Simulation summary

Formula	Space group	Theory	Remark	Result	experimental value
hexagonal HoMnO$_3$	P6$_3$cm	HSEsol	-	orientation-averaged shear modulus G 84.7 GPa; isotropic Young's modulus 220 GPa; isotropic transverse contraction ratio 0.302; second-order elastic constant C$_{11}$ 253 GPa; second-order elastic constant C$_{12}$ 127 GPa; second-order elastic constant C$_{13}$ 143 GPa	-
tetragonal scheelite BiO$_4$V	-	BEEF-vdW	-	enthalpy of formation -1.98 eV/atom	-
Th3P4-type Nd$_3$Te$_4$	-	r2SCAN+rVV10, corrected for spin-orbit coupling	4f levels left out	calculated band gap 0.00 eV	-
covellite CuS	-	optB88-vdW	without LO-TO splitting	top zone-centre optical mode 418 cm-1	CuS (hexagonal, P63/mmc): highest zone-centre phonon = 474 cm⁻¹ (film, Raman spectroscopy)